{"compound": "TiSi5C6", "space_group": "P3m1", "system": "N substituting for C (site 6 of 6), 16.7% N", "method": "PBEsol", "computed widest band gap in the vicinity of the Fermi level [eV]": 0.583, "computed highest occupied to lowest unoccupied eigenvalue gap [eV]": 0.000}
{"compound": "ordered GaP₀.₂As₀.₈", "space_group": "Cm", "system": "neutral P_As center (site 2 of 2), 30-atom supercell", "method": "WC", "computed widest band gap in the vicinity of the Fermi level [eV]": 0.678, "computed highest occupied to lowest unoccupied eigenvalue gap [eV]": 0.678, "observed": "GaP0.2As0.8 (alloy, F-43m): band gap 1.67 eV (polycrystal, 1e+17 carriers per cm³, 300 K, direct, electroreflectance)"}
{"compound": "ordered MoS₀.₅Se₁.₅", "space_group": "P3m1", "method": "PBE+D3(BJ)", "computed widest band gap in the vicinity of the Fermi level [eV]": 0.676, "computed highest occupied to lowest unoccupied eigenvalue gap [eV]": 0.676}
{"compound": "zinc-blende AlN", "method": "r2SCAN+rVV10", "computed widest band gap in the vicinity of the Fermi level [eV]": 3.890, "computed highest occupied to lowest unoccupied eigenvalue gap [eV]": 3.890, "observed": "band gap 5.34 eV (zinc blende, indirect)"}
{"compound": "ordered Sb₂Se₁.₅Te₁.₅", "space_group": "P1", "method": "r2SCAN0", "computed widest band gap in the vicinity of the Fermi level [eV]": 1.261, "computed highest occupied to lowest unoccupied eigenvalue gap [eV]": 1.261, "observed": "Sb2Se1.5Te1.5 (alloy): optical gap 0.09 eV (optical properties)"}
{"compound": "WMoSe₂Te₂", "space_group": "P6̄m2", "system": "neutral W_Mo center, 24-atom supercell", "method": "rVV10", "computed widest band gap in the vicinity of the Fermi level [eV]": 0.647, "computed highest occupied to lowest unoccupied eigenvalue gap [eV]": 0.647}
{"compound": "GeSe", "system": "neutral V_Se center in a sheet, 36-atom supercell", "method": "HSEsol", "computed widest band gap in the vicinity of the Fermi level [eV]": 0.905, "computed highest occupied to lowest unoccupied eigenvalue gap [eV]": 0.905}
{"compound": "Ge₃N₄", "space_group": "I4̄3d", "method": "rev-vdW-DF2", "computed widest band gap in the vicinity of the Fermi level [eV]": 1.799, "computed highest occupied to lowest unoccupied eigenvalue gap [eV]": 1.799}
{"compound": "GaAl₅N₆", "space_group": "Cm", "method": "revPBE+D3(BJ)", "computed widest band gap in the vicinity of the Fermi level [eV]": 3.699, "computed highest occupied to lowest unoccupied eigenvalue gap [eV]": 3.699}
{"compound": "MoSeTe", "space_group": "P-3m1", "system": "under +1.2% of biaxial strain in the (0001) plane (on the ordered crystal's own axes)", "method": "PBE0@PBE", "computed widest band gap in the vicinity of the Fermi level [eV]": 1.531, "computed highest occupied to lowest unoccupied eigenvalue gap [eV]": 1.531}
{"compound": "Mg3ZnO4", "space_group": "R-3m", "system": "neutral O interstitial, 32-atom cell", "method": "mBJ", "computed widest band gap in the vicinity of the Fermi level [eV]": 4.929, "computed highest occupied to lowest unoccupied eigenvalue gap [eV]": 4.929}
{"compound": "ordered Hf₀.₅Zr₀.₅O₂", "space_group": "Pc", "method": "PBE0@PBE", "computed widest band gap in the vicinity of the Fermi level [eV]": 6.436, "computed highest occupied to lowest unoccupied eigenvalue gap [eV]": 6.436}
{"compound": "In4TeSe2S", "space_group": "P3m1", "method": "PBE0@PBE", "computed widest band gap in the vicinity of the Fermi level [eV]": 1.444, "computed highest occupied to lowest unoccupied eigenvalue gap [eV]": 1.444}
{"compound": "kyanite (Al₂SiO₅)", "system": "neutral V_Si center (site 1 of 2), 32-atom supercell", "method": "HSE06@PBE", "computed widest band gap in the vicinity of the Fermi level [eV]": 3.864, "computed highest occupied to lowest unoccupied eigenvalue gap [eV]": 1.992, "M_tot per cell [μB]": 4, "maximum local spin moment [μB]": 0.515, "observed": "undoped Al2SiO5 (kyanite, P-1): band gap 9.4 eV (300 K, normal-incidence specular reflectance)"}
{"compound": "Ga2Al4PAs5", "space_group": "P3m1", "system": "neutral Ga-on-As antisite (site 4 of 5), 36-atom cell", "method": "PBEsol0", "remark": "doubtful: the moment doesn't fit the electron count, so bands are partly filled on this k-mesh", "computed widest band gap in the vicinity of the Fermi level [eV]": 0.482, "computed highest occupied to lowest unoccupied eigenvalue gap [eV]": 0.000, "M_tot per cell [μB]": 0.998, "maximum local spin moment [μB]": 0.175}
{"compound": "wurtzite InP", "space_group": "P63mc", "method": "HSE06", "computed widest band gap in the vicinity of the Fermi level [eV]": 1.307, "computed highest occupied to lowest unoccupied eigenvalue gap [eV]": 1.307, "observed": "InP (P63mc): band gap 1.42 eV (nanostructure, 300 K, photoluminescence)"}
{"compound": "ordered Si₀.₃Ge₀.₇", "space_group": "R3m", "method": "PBE", "computed widest band gap in the vicinity of the Fermi level [eV]": 0.516, "computed highest occupied to lowest unoccupied eigenvalue gap [eV]": 0.516}
{"compound": "HfSiC₂", "space_group": "P3m1", "method": "PBE0", "computed widest band gap in the vicinity of the Fermi level [eV]": 2.337, "computed highest occupied to lowest unoccupied eigenvalue gap [eV]": 2.337}
{"compound": "MgZnTe2", "space_group": "P3m1", "method": "HSE06", "computed widest band gap in the vicinity of the Fermi level [eV]": 2.339, "computed highest occupied to lowest unoccupied eigenvalue gap [eV]": 2.339}
{"compound": "BiSb₃Se₂Te₄", "space_group": "Cm", "system": "neutral V_Sb center (site 1 of 3), 30-atom supercell", "method": "r2SCANh", "remark": "doubtful: the step to a band edge, which was taken from another method's bands, may not hold here", "computed widest band gap in the vicinity of the Fermi level [eV]": 0.522, "computed highest occupied to lowest unoccupied eigenvalue gap [eV]": 0.069}
{"compound": "Mg₂GeSiN₄", "space_group": "Pc", "method": "HSE06@PBE", "computed widest band gap in the vicinity of the Fermi level [eV]": 4.976, "computed highest occupied to lowest unoccupied eigenvalue gap [eV]": 4.976}
{"compound": "ordered AlSb₀.₅As₀.₅", "space_group": "P4̄m2", "system": "P_As center, 1 of 8 replaced", "method": "HSE06@PBE", "computed widest band gap in the vicinity of the Fermi level [eV]": 1.310, "computed highest occupied to lowest unoccupied eigenvalue gap [eV]": 1.310}
{"compound": "demicheleite-(Cl) (BiSCl)", "space_group": "Pnma", "system": "neutral Cl vacancy, 24-atom cell", "method": "PBE+D3(BJ)", "computed widest band gap in the vicinity of the Fermi level [eV]": 1.306, "computed highest occupied to lowest unoccupied eigenvalue gap [eV]": 0.000, "observed": "undoped BiSCl (SbSI type, Pnma): band gap 1.89 eV"}
{"compound": "wurtzite HgS", "system": "neutral Arᵢ center, 36-atom supercell", "method": "PBE0", "computed widest band gap in the vicinity of the Fermi level [eV]": 1.440, "computed highest occupied to lowest unoccupied eigenvalue gap [eV]": 1.440, "observed": "undoped HgS (red HgS, P3121): band gap 2.1 eV"}
{"compound": "ordered Sn₀.₅Si₀.₅O₂", "space_group": "Cmmm", "system": "neutral Oᵢ center, 24-atom supercell", "method": "HSE06+D3(BJ)", "computed widest band gap in the vicinity of the Fermi level [eV]": 4.336, "computed highest occupied to lowest unoccupied eigenvalue gap [eV]": 4.336}
{"compound": "ordered Ge₁.₅Si₁.₅N₄", "space_group": "P6̄", "method": "HSE06@PBE", "computed widest band gap in the vicinity of the Fermi level [eV]": 4.796, "computed highest occupied to lowest unoccupied eigenvalue gap [eV]": 4.796}
{"compound": "CrO₃", "space_group": "Ama2", "method": "HSE06", "computed widest band gap in the vicinity of the Fermi level [eV]": 3.413, "computed highest occupied to lowest unoccupied eigenvalue gap [eV]": 3.413, "observed": "optical gap 2.0 eV (crystalline)"}
{"compound": "CuAu-ordered Ga2PAs", "space_group": "P-4m2", "method": "HSE06@PBE", "computed widest band gap in the vicinity of the Fermi level [eV]": 1.806, "computed highest occupied to lowest unoccupied eigenvalue gap [eV]": 1.806, "observed": "GaP0.5As0.5 (alloy, F-43m): band gap 2.05 eV"}
{"compound": "ordered ZnTe₀.₇₅S₀.₂₅", "space_group": "P4̄3m", "system": "neutral Te_Zn center, 32-atom supercell", "method": "PBEsol", "computed widest band gap in the vicinity of the Fermi level [eV]": 0.689, "computed highest occupied to lowest unoccupied eigenvalue gap [eV]": 0.689}
{"compound": "defect chalcopyrite ZnGa₂Te₄", "system": "Pb_Ga center (site 1 of 2), 1 of 10 replaced", "method": "PBE", "computed widest band gap in the vicinity of the Fermi level [eV]": 0.696, "computed highest occupied to lowest unoccupied eigenvalue gap [eV]": 0.000, "observed": "undoped ZnGa2Te4 (defect chalcopyrite, I-4): band gap 1.35 eV (298 K, structure uncertain)"}
{"compound": "ordered Si₀.₇₅Ge₀.₂₅C", "space_group": "P4̄3m", "method": "HSEsol", "computed widest band gap in the vicinity of the Fermi level [eV]": 2.399, "computed highest occupied to lowest unoccupied eigenvalue gap [eV]": 2.399}
{"compound": "SiC", "space_group": "Cmc21", "system": "N substituting for C (site 1 of 2), under -1% of biaxial strain in the (10-10) plane, 6.25% N", "method": "PBE", "computed widest band gap in the vicinity of the Fermi level [eV]": 1.793, "computed highest occupied to lowest unoccupied eigenvalue gap [eV]": 0.000, "observed": "undoped SiC (4H, P63mc): band gap 3.26 eV (indirect)"}